Simulation summary

Calculations on triclinic SnGe₁₃ [No. 1] with HSE06 hybrid DFT yield a density of states within about 0.4 eV of the Fermi energy of 0.010 states/eV per atom.
Calculations on a (010)-oriented monoclinic Fe₄ZnGa surface [No. 12] (4.0 Å film) with optB88-vdW yield a density of states within about 0.2 eV of the Fermi energy of 0.955 states/eV per atom, a spin polarization around the Fermi energy of -39.81 % and a largest local magnetic moment (spin contribution) of 2.619 μB.
With DFT-LDA, we obtain for Ga3Al5Sb8 [R3m] (remark: doubtful: it includes the strain energy of another functional's geometry) an enthalpy of formation of -0.1 eV per atom.
Calculations on a (100)-oriented tetragonal RbCaSb surface [No. 129] (16.0 Å film) with HSE06 hybrid DFT yield a mean nearest-neighbour distance of 3.297 Å, a slab thickness between the outermost nuclei of 13.32 Å and a smallest interatomic separation of 3.014 Å.
Calculations on hexagonal ZrTiSn [No. 189] with MS-B86bl yield an enthalpy of formation of -0.5 eV per atom.
With DFT (PBEsol), we obtain for a (010)-oriented monoclinic SrAgCrTe₃ surface [No. 11] (8.4 Å film) a magnetization M of 0.5 μB/atom.
With HSE06 hybrid DFT, we obtain for hexagonal SrPd₆Sb₄ [No. 187] a density of states within about 0.4 eV of the Fermi energy of 0.352 states/eV per atom.
Calculations on a free-standing 2D crystal of trigonal CoSeS [No. 156] (2 layers) with LDA (VWN) yield a density of states within about 0.2 eV of the Fermi energy of 0.701 states/eV per atom.
With SevenNet-0 (machine-learned potential), we obtain for tetragonal Ba₂AuSb [No. 123] a shear modulus (VRH average) of 8.41 GPa, a modulus of elasticity (Hill average) of 22.88 GPa, an elastic modulus C11 of 37.82 GPa, an elastic modulus C12 of 19.89 GPa, an elastic modulus C13 of 22.41 GPa and an elastic modulus C33 of 42.42 GPa.
With optB86b-vdW+U+SOC, we obtain for a free-standing 2D crystal of ordered UO₂Br₀.₂₅Cl₀.₇₅ (remark: doubtful) an electron affinity χ of 5.7 eV.
With r2SCAN meta-GGA, we obtain for Sn2Si5GeC2 [Cm] a mass density of 4.403 g/cm³, a mean nearest-neighbour distance of 2.122 Å, a lattice parameter along the a axis of 13.16 Å, a length of lattice vector b of 3.238 Å, a cell parameter along the c axis of 9.877 Å and a cell angle beta (conventional cell) of 121.7 degrees.
Calculations on a neutral H interstitial in MgZrTa2O8 [P2] (24-atom cell, from the pure elements) with MACE-MPA-0+D3(BJ) (machine-learned potential) yield a defect formation energy of 0.0 eV.
With r2SCAN meta-GGA, we obtain for a neutral Ti vacancy (Vac_Ti) (site 3 of 3) in rhombohedral Ti₃VWC₅ [No. 160] (40-atom cell) an average outward displacement of the defect's nearest neighbors of 0.061 Å and a largest host-atom relaxation distance of 0.103 Å.
With r2SCAN meta-GGA, we obtain for a (100) thin film of Fe₅Pt₅Pd₂ (about 12 Å thick (on the ordered crystal's own axes), with Mn for the outermost Fe) a work function of 4.7 eV.
Calculations on a (010)-oriented orthorhombic K₂AuCoO₄ surface [No. 38] (11.1 Å film) with DFT (PBEsol) yield a work function of 3.2 eV.
With r²SCAN+rVV10, we obtain for orthorhombic Nb₃B₄ [No. 71] a density of states within about 0.2 eV of the Fermi energy of 0.277 states/eV per atom.
With r²SCAN+SOC, we obtain for a neutral Mo vacancy (V_Mo) (site 3 of 4) in monoclinic ordered MoS₀.₂₅Se₁.₅Te₀.₂₅ [No. 6] (24-atom cell, from the pure elements) (remark: doubtful: it includes the strain energy of another functional's geometry) a defect formation energy of 4.4 eV.
With DFT-LDA, we obtain for Si4CSnGe2 [Cm] (remark: doubtful: it includes the strain energy of another functional's geometry) an excess enthalpy over a mechanical mixture of Cm Si₄CGe₃ and Cm Si₄CSn₃ of 86.30 meV per atom.
Calculations on hexagonal ScTi₃In₃ [No. 176] with DFT (PBEsol) (remark: without LO-TO splitting) yield a highest optical phonon frequency at Γ of 249 cm^-1.
Calculations on Ta2C [P-31m] with PET-MAD-S 1.6 (machine-learned potential) yield a mean atomic volume of 14 A^3/atom. As measured, Ta2C (P-3m1) has a volume of 13.77 Å³/atom (293 K, diffraction).
With r2SCAN meta-GGA, we obtain for a neutral N vacancy (V_N) (next to 1 Ge, 2 Si and 1 Zr) in orthorhombic ZrGe₂Si₃N₈ [No. 44] (28-atom cell) an average outward displacement of the defect's nearest neighbors of -0.099 Å and a largest host-atom relaxation distance of 0.434 Å.
Calculations on Ge at the Si position (Ge_Si) in wurtzite-stannite Cu₂CdSiS₄ (1 in 4) with SevenNet-l3i5 (machine-learned potential) yield a substitution energy of 0.9 eV.
With DFT-LDA, we obtain for a free-standing 2D crystal of orthorhombic ordered GeS₀.₂₅Se₀.₇₅ [No. 36] (2 layers) (remark: doubtful) a valence band maximum below the vacuum level of 4.9 eV.
Calculations on Pd at the Ni position (Pd_Ni) in cubic Sc₂Ni₂O₇ [No. 227] (1 in 8) with Hartree-Fock yield a calculated largest energy gap near the Fermi level of 10.80 eV and a calculated energy of the lowest unoccupied state relative to the highest occupied state of 10.80 eV.